Computed values

SevenNet-l3i5+D3(BJ) (machine-learned potential) run on zincblende HfC in F-43m, uniaxial [111] strain of -1.2% (remark: without LO-TO splitting) finished: highest optical phonon frequency at Γ = 489 cm-1
DFT (PBEsol) run on CdHgS2 in Cm finished: mass density = 6.229 g cm⁻³, mean NN distance = 2.531 angstrom, lattice parameter along the a axis = 13.74 angstrom, unit-cell edge length b = 4.148 angstrom, cell length c = 7.164 angstrom, ∠(a, c) of the conventional cell = 100.1 °
DFT (LDA) run on CuNi2O3 in I4/mmm finished: electronic DOS in a window of about ±0.2 eV centered on the Fermi energy = 0.862 states/eV per atom, largest single-site spin moment (m_max) = 0.000 μB
DFT (PBE) run on PbO, sheet finished: mean NN distance = 2.348 angstrom, distance between the outermost atomic planes = 2.388 angstrom, lattice parameter along the a axis = 4.045 angstrom, ⟨d⟩ from the Pb site to its 4 NNs = 2.348 angstrom
HSE06@PBE run on HfSi5N8 in Pm, +1.2% biaxial strain in the (001) plane finished: calculated minimum direct band gap = 4.521 eV
DFT (PBE) run on MgCdZnTe3 in P3m1, +1% (0001) biaxial strain, out-of-plane dimension fixed finished: calculated band gap = 0.93 eV
optB88-vdW run on 1T-TiTe2 in P-3m1, lattice parameters set to HfTe2 values finished: electronic DOS in a window of about ±0.2 eV centered on the Fermi energy = 0.445 states/eV per atom, average electron speed at the Fermi level = 2.894 10⁵ m/s
GFN1-xTB (tight binding) run on In2AlP2As in P3m1 finished: GH = 21.35 GPa, Young's modulus E in the Hill approximation = 57.50 GPa, single-crystal elastic constant C11 = 95.57 GPa, single-crystal elastic constant C12 = 48.88 GPa, single-crystal elastic constant C13 = 41.60 GPa, single-crystal elastic constant C33 = 107.2 GPa
DFT (PBE) run on WP in Fm-3m finished: electronic DOS in a window of about ±0.2 eV centered on the Fermi energy = 1.048 states/eV per atom, average electron speed at the Fermi level = 5.477 10⁵ m/s, E − E(WC-type) = 802.3 meV atom⁻¹
DFT (r2SCAN) run on MnPS3 in C2/m, shear strain of +5.4% between the [010] and [100] directions finished: calculated minimum direct band gap = 1.781 eV; vs experiment: unstrained MnPS3 (monoclinic, C2/m): band gap 3.0 eV
PET-OMat-S (machine-learned potential) run on HfO2 in P42/nmc, at 2 GPa finished: cell volume per atom = 11.1 Å³ per atom; vs experiment: HfO2 (P21/c) at ambient pressure: volume 11.53 Å³/atom (diffraction)
DFT (r2SCAN) run on Na2CuMnF6 in P4mm finished: calculated Eg sampled on the k-grid (possibly larger than the full-zone gap, set to 0 when less than 0.1 eV) = 0.00 eV
HSE06@PBE run on InGa6AlN8 in Cm, uniaxial [100] strain of +3% finished: calculated minimum direct band gap = 2.499 eV
DFT (PBEsol) run on Sb2Te3, two-dimensional structure finished: E_vac − E_CBM = 4.26 eV
DFT (LDA) run on ZrPbSi3Ge5 in P1 (remark: without LO-TO splitting) finished: highest optical phonon frequency at Γ = 382 cm-1
PBE+D3(BJ) run on TiSnS4 in P-3m1, +2.4% (0001) biaxial strain, out-of-plane dimension fixed finished: mean NN distance = 2.520 angstrom, shortest center-to-vertex distance in the Ti coordination polyhedron = 2.472 angstrom, maximum distance from Ti to its first-shell neighbors = 2.472 angstrom
PBE+U run on EuFe6Co6B6 in R-3m finished: enthalpy of formation = -0.23 eV per atom
r²SCAN+rVV10 run on TaSnSe3Te in P3m1 finished: electronic DOS in a window of about ±0.2 eV centered on the Fermi energy = 0.676 states/eV per atom
SevenNet-l3i5 (machine-learned potential) run on Mn2SeTe in P-6m2, -2.4% uniaxial strain along [0001] finished: cell volume per atom = 21.3 Å³ per atom
DFT (PBE) run on GaAlNAs in Pmm2, +2.25% biaxial strain in the (001) plane, other dimensions held finished: mean NN distance = 2.148 angstrom, shortest center-to-vertex distance in the As coordination polyhedron = 2.417 angstrom, maximum distance from As to its first-shell neighbors = 2.441 angstrom
DFT (PBE) run on MgCuZn4O6 in P3m1 finished: largest single-site spin moment (m_max) = 0.307 μB
DFT (PBE) run on Sb2TiFeO6 in Pmm2 (remark: not the ground state) finished: electronic DOS in a window of about ±0.2 eV centered on the Fermi energy = 0.224 states/eV per atom, spin polarization P close to the Fermi level = -81.21 %, largest single-site spin moment (m_max) = 3.644 μB
PBE+U run on Au2NiF5 in Cmcm finished: magnetic moment per atom = 0.00 μ_B/atom
DFT (PBEsol) run on Sn2CdHgTe4 in Cm finished: electron effective mass = 0.19 m₀